{"compound": "α-GeTe (11-20)", "space_group": "R3m", "system": "12.7 Å thick film", "method": "DFT (PBE)", "E_vac − E_VBM [eV]": 4.77}
{"compound": "orthorhombic Co₂NiSi₆ (100)", "space_group": "Immm", "system": "3.8 Å thick film", "method": "DFT-LDA", "remark": "doubtful: it includes the strain energy of another functional's geometry", "surface energy γ [J/m^2]": 1.95}
{"compound": "rhombohedral NaLiTaNbS₆", "space_group": "R3", "method": "DFT-LDA", "hole effective mass mh* harmonically averaged over directions [mₑ]": 1.027}
{"compound": "cubic Ba₂ZrTiO₆", "space_group": "Fm-3m", "system": "Ni substitutional on Ti (NiTi), 1 of 4 replaced", "method": "DFT (PBEsol)", "calculated largest Eg near the Fermi energy [eV]": 1.010, "calculated electronic gap between occupied and empty levels [eV]": 0.358, "observed": "undoped Ba2ZrTiO6 (alloy, Pm-3m): band gap = 3.3 eV (diffuse reflectance)"}
{"compound": "γ-TaNO (001)", "system": "19.2 Å thick film", "method": "rev-vdW-DF2", "calculated Eg^dir [eV]": 1.888, "observed": "bulk TaNO (C2/m): smallest direct gap = 2.59 eV (powder, optical)"}
{"compound": "ZnAl3C3", "space_group": "R3m", "system": "(11-20) surface, 8.4 Å film", "method": "DFT (PBEsol)", "surface energy γ [J/m^2]": 1.89}
{"compound": "In3PAs2", "space_group": "P3m1", "system": "neutral P vacancy, 24-atom cell", "method": "DFT (PBE)", "remark": "doubtful: the moment doesn't fit the electron count, so bands are partly filled on this k-mesh", "calculated electronic gap between occupied and empty levels [eV]": 0.000}
{"compound": "corundum-type In₂O₃ (0001)", "system": "7.4 Å thick film", "method": "PBE+rVV10L", "remark": "doubtful: it includes the strain energy of another functional's geometry", "surface energy γ [J/m^2]": 1.19}
{"compound": "MgScGe2", "space_group": "Amm2", "system": "Na replacing Sc, x_Na = 25%", "method": "DFT (PBE)", "density of electronic states g(E) within roughly 0.4 eV on either side of the Fermi level [states/eV per atom]": 0.415}
{"compound": "cubic LiZnP", "space_group": "F-43m", "system": "Pb substitutional on Li (PbLi), 1 of 16 replaced", "method": "DFT (PBEsol)", "calculated largest Eg near the Fermi energy [eV]": 1.055, "calculated electronic gap between occupied and empty levels [eV]": 0.000, "observed": "undoped LiZnP (F-43m): band gap = 2.04 eV (direct)"}
{"compound": "Sn", "system": "(100) film, about 9 Å thick", "method": "DFT (PBE)", "density of electronic states g(E) within roughly 0.2 eV on either side of the Fermi level [states/eV per atom]": 0.485}
{"compound": "KMnS2", "space_group": "C2/c", "system": "(001) surface, 7.3 Å film", "method": "DFT (PBE)", "work function φ [eV]": 4.51}
{"compound": "hexagonal W₂S₃Se", "space_group": "P-6m2", "system": "As substitutional on S (AsS) (site 3 of 3), 1 of 18 replaced", "method": "PBE+D3(BJ)", "lattice parameter along the a axis [Å]": 3.192, "length of lattice vector c [Å]": 24.47, "average of the 3 shortest interatomic distances from the doping site [Å]": 2.543, "ΔV/V (per-atom volumes) [%]": 0.024}
{"compound": "MgGeN2", "space_group": "P3m1", "method": "revPBE+D3(BJ)", "calculated Eg^dir [eV]": 0.246, "observed": "MgGeN2 (Pna21): band gap = 4.28 eV (film, optical transmittance)"}
{"compound": "hexagonal AgCl (10-10)", "space_group": "P6₃mc", "system": "3.6 Å thick film", "method": "DFT (PBEsol)", "surface energy γ [J/m^2]": 0.12}
{"compound": "monoclinic Ti₂PtNiSi₄", "space_group": "Pm", "system": "Bi substitutional on Si (BiSi) (site 2 of 4), 6.25% Bi substitution", "method": "DFT (PBE)", "lattice parameter along the a axis [Å]": 5.519, "unit-cell edge length b [Å]": 3.662, "length of lattice vector c [Å]": 6.090, "average of the 9 shortest interatomic distances from the doping site [Å]": 2.845, "ΔV/V (per-atom volumes) [%]": 3.435}
{"compound": "rhombohedral GeBi₂Te₄", "space_group": "R-3m", "system": "2D form, number of layers: 2", "method": "rev-vdW-DF2", "calculated Eg^dir [eV]": 0.629, "observed": "bulk GeBi2Te4 (R-3m): band gap = 0.18 eV"}
{"compound": "B1 MgS", "system": "neutral S vacancy (VS), 32-atom supercell, Mg-rich conditions", "method": "r2SCAN meta-GGA", "E_f [eV]": 1.45}
{"compound": "tetragonal ZrPbGeSiO₈", "space_group": "I-4", "method": "DFT (PBEsol)", "remark": "doubtful", "hole effective mass mh* harmonically averaged over directions [mₑ]": 4.402}
{"compound": "BiSbSe3", "space_group": "R3m", "system": "sheet, 3 layers", "method": "DFT-LDA", "calculated Eg^dir [eV]": 0.287}
{"compound": "trigonal CdZnS₂", "space_group": "P3m1", "method": "MACE-MPA-0 (machine-learned potential)", "mean atomic volume [Å3/atom]": 23.1}
{"compound": "ZrPtGe2", "space_group": "Pmn21", "system": "(100) surface, 8.2 Å film", "method": "DFT (PBE)", "calculated bandgap [eV]": 0.00}
{"compound": "trigonal InGa₄AlN₆", "space_group": "P3m1", "method": "HSE06@PBE", "calculated largest Eg near the Fermi energy [eV]": 1.856, "calculated electronic gap between occupied and empty levels [eV]": 1.856}
{"compound": "monoclinic AgGaSeTe (010)", "space_group": "Cm", "system": "4.0 Å thick film", "method": "DFT (PBEsol)", "average nearest-neighbor distance [Å]": 2.534, "extent of the slab's atomic coordinates along the surface normal [Å]": 4.588, "closest atom–atom distance [Å]": 2.438}